{"formula": "SnZrBa2O6", "sg": "#123", "case": "+3% biaxial strain in the (100) plane", "xc": "HSE06@PBE", "computed band gap [eV]": 3.35, "measured": "unstrained BaZr0.5Sn0.5O3 (alloy, Pm-3m): band gap = 4.2 eV (UV-vis diffuse reflectance at room temperature)"}
{"formula": "WTaSi4", "sg": "#12", "case": "-1.5% uniaxial strain along [100]", "xc": "DFT-PBE", "computed band gap [eV]": 0.00}
{"formula": "TaTiSe2Te2", "sg": "#6", "xc": "optB88-vdW", "remark": "doubtful: it relaxed to a cell whose proportions differ from the given one's by over 8%", "computed band gap [eV]": 0.00}
{"formula": "ScAsSe2Te", "case": "sheet", "xc": "PW91", "computed band gap [eV]": 0.30}